Calculated properties

formula & symmetry & method & result & measured \\
\hline
alpha-PbO2-type SnO2 & Pbcn & HSE06 & calculated smallest direct band-gap energy Eg,dir 3.22 eV; crystallographic density Dx 7.07 g/cm3; decomposition energy (negative if stable) 19 meV per atom & SnO2 (Pbcn): band gap 3.74 eV (film, optical transmission); SnO2 (tetragonal, P42/mnm): density 6950 kg/m³, or 6.95 g/cm³ (293 K) \\
trigonal Mn2MgSb2 & P-3m1, no. 164 & HSE06 & calculated smallest direct band-gap energy Eg,dir 1.20 eV & - \\
EuClF & P4/nmm & r2SCAN+rVV10 & calculated smallest direct band-gap energy Eg,dir 1.00 eV & - \\
monoclinic iridium triiodide & C2/m, no. 12 & HSE06 & calculated smallest direct band-gap energy Eg,dir 2.30 eV & - \\
cubic beryllium telluride & F-43m, no. 216 & HSE06 & calculated smallest direct band-gap energy Eg,dir 4.47 eV; calculated Eg (with SOC) 2.35 eV; crystallographic density Dx 5.07 g/cm3; decomposition energy (negative if stable) -500 meV per atom & smallest direct gap 4.1 eV (298 K), band gap 2.8 eV, density 5.09 g/cm³ \\
tetragonal FeNa3N2 & P4_2/mnm, no. 136 & r2SCAN & calculated smallest direct band-gap energy Eg,dir 1.24 eV & - \\
orthorhombic Li2P2S6 & Pnnm, no. 58 & r2SCAN & calculated smallest direct band-gap energy Eg,dir 2.31 eV & - \\
half-Heusler PtHfGe & - & HSE06 & calculated smallest direct band-gap energy Eg,dir 1.98 eV & - \\
KMgBe3F9 & R3 & r2SCAN0 & calculated smallest direct band-gap energy Eg,dir 11.11 eV; crystallographic density Dx 2.23 g/cm3; decomposition energy (negative if stable) 11 meV per atom & - \\
trigonal MnNiS2 & P3m1, no. 156 & HSE06 & calculated smallest direct band-gap energy Eg,dir 2.53 eV & - \\
tetragonal PbCsBrCl2 & P4/mmm, no. 123 & HSE06 & calculated smallest direct band-gap energy Eg,dir 2.29 eV & PbCsBrCl2 (alloy, Pnma): band gap 2.88 eV \\
monoclinic Al2ZnLi2S5 & P2_1, no. 4 & r2SCANh & calculated smallest direct band-gap energy Eg,dir 4.68 eV; crystallographic density Dx 2.47 g/cm3; decomposition energy (negative if stable) 3 meV per atom & - \\
Ni-diopside (NiCaSi2O6) & - & PBE & calculated smallest direct band-gap energy Eg,dir 1.82 eV & - \\
Cs2VO3 & Cmcm & r2SCAN+U & calculated smallest direct band-gap energy Eg,dir 1.98 eV & - \\
hexagonal K3Se2 & P-6, no. 174 & HSE06 & calculated smallest direct band-gap energy Eg,dir 2.40 eV; crystallographic density Dx 2.67 g/cm3 & - \\
orthorhombic strontium sulphate & Cmcm, no. 63 & HSE06 & calculated smallest direct band-gap energy Eg,dir 8.05 eV & - \\
Hf(SeO3)2 & P-3 & HSE06 & calculated smallest direct band-gap energy Eg,dir 5.77 eV & - \\
trigonal MgPb2F6 & P3m1, no. 156 & HSE06 & calculated smallest direct band-gap energy Eg,dir 6.35 eV & - \\
tetragonal MoNa2Cl4 & P4/mcc, no. 124 & r2SCAN+U+rVV10 & calculated smallest direct band-gap energy Eg,dir 3.25 eV & - \\
tetragonal BeLi2Cl4 & P-42m, no. 111 & r2SCANh & calculated smallest direct band-gap energy Eg,dir 7.49 eV; crystallographic density Dx 1.86 g/cm3; decomposition energy (negative if stable) 25 meV per atom & - \\
monoclinic SnInCsCl6 & P2_1, no. 4 & HSEsol & calculated smallest direct band-gap energy Eg,dir 4.54 eV; calculated Eg (with SOC) 4.43 eV; crystallographic density Dx 3.44 g/cm3; decomposition energy (negative if stable) 6 meV per atom & - \\
tetragonal LiNa5O2Te & P4/mmm, no. 123 & PBE & calculated smallest direct band-gap energy Eg,dir 0.56 eV & - \\
tetragonal Sc2PtBaO5 & P4/mbm, no. 127 & HSE06 & calculated smallest direct band-gap energy Eg,dir 3.97 eV & - \\
triclinic Al2BaSiTe6 & P1, no. 1 & HSEsol & calculated smallest direct band-gap energy Eg,dir 2.33 eV; crystallographic density Dx 4.96 g/cm3; decomposition energy (negative if stable) 34 meV per atom & - \\